Computed values

## La₂Cu₂Se₅ in No. 84
DFT (PBEsol) results
volume per atom: 24.3 Å³/atom

## Si3GeSn2 in P3m1, -3% biaxial strain in the (0001) plane, other dimensions held
mBEEF results
N(E) within ~0.4 eV of EF: 0.160 states/eV per atom

## HfRhGa in No. 189
optB88-vdW results
volume per atom: 16.9 Å³/atom

## Cd₂Mg₃S₃Se₂ in No. 44
optB88-vdW results
theoretical lowest direct bandgap: 1.942 eV

## PdSe in P63/mmc
DFT (r2SCAN) results
volume per atom: 18.4 Å³/atom
experiment: PdSe (P42/mbc): volume = 19.50 Å³/atom (153 K, diffraction)

## CaTi₂O₄ in No. 63
mBEEF results
N(E) within ~0.4 eV of EF: 0.418 states/eV per atom

## BaTl₂Se₂O₈ in No. 166
hybrid DFT (HSE06) results
a: 5.930 Å
length of lattice vector c: 22.81 Å
theoretical density: 5.966 g/cm³
mean distance to the closest neighbouring atom: 1.903 Å

## CoNiAl₂ in No. 225
PET-OMat-S (machine-learned potential) results
remark: without LO-TO splitting
ω_max(Γ): 340 cm⁻¹